DFT results

crystal & symmetry & system & functional & remark & highest-frequency Γ mode without LO–TO splitting [1/cm] & experiment \\
\hline
tetragonal GeK$_{2}$MoN$_{4}$ & #82 & - & r²SCAN & without LO-TO splitting & 1029 & - \\
tetragonal CdCuOS & #129 & (100) biaxial strain, ε = -0.75% & GGA-PBEsol & without LO-TO splitting & 584 & - \\
chalcostibite CuSbS2 & Pnma & -1% uniaxial strain along [001] & r²SCAN & without LO-TO splitting & 341 & CuSbS2 (chalcostibite, Pnma): highest zone-centre phonon 335 cm⁻¹ (film, Raman) \\
tetragonal B$_{2}$GeMgN$_{4}$ & #121 & uniaxially strained by -2.4% along [100] & GGA-PBEsol & without LO-TO splitting & 929 & - \\
rhombohedral Ga$_{3}$GdO$_{6}$ & #146 & uniaxially strained by +2.4% along [0001] & HSE06 & without LO-TO splitting & 687 & - \\
orthorhombic ordered Cd$_{0.25}$Zn$_{0.75}$O & #38 & - & GGA-PBEsol & without LO-TO splitting & 574 & - \\
tetragonal AgPtSc & #107 & - & PET-OMat-S (machine-learned potential) & without LO-TO splitting & 224 & - \\
tetragonal Co$_{2}$LaN$_{2}$Sr & #115 & - & PET-OMat-S (machine-learned potential) & without LO-TO splitting & 770 & - \\
rhombohedral BaCuInZn & #160 & - & PET-OMAD-S (machine-learned potential) & without LO-TO splitting & 175 & - \\
monoclinic Al$_{3}$Ga$_{2}$O$_{8}$ & #12 & (010) biaxial strain, ε = -1% & SevenNet-0 (machine-learned potential) & without LO-TO splitting & 725 & - \\
cubic Au$_{2}$Sr & #227 & - & GGA-PBEsol & without LO-TO splitting & 161 & - \\
Ca2OS & R-3m & - & GGA-PBEsol & without LO-TO splitting & 352 & - \\
CrC & Fm-3m & -1.6% biaxial strain in the (110) plane & GGA-PBEsol & without LO-TO splitting & 538 & - \\
trigonal ordered In$_{0.25}$Al$_{0.75}$Bi & #156 & with the lattice vectors of InAl$_{3}$Sb$_{4}$ & GGA-PBEsol & without LO-TO splitting & 316 & - \\
cubic PbRu & #221 & - & LDA & without LO-TO splitting & 144 & - \\
trigonal Ca$_{3}$Ga$_{3}$Ge$_{2}$O$_{14}$Sb & #150 & - & GGA-PBEsol & without LO-TO splitting & 800 & - \\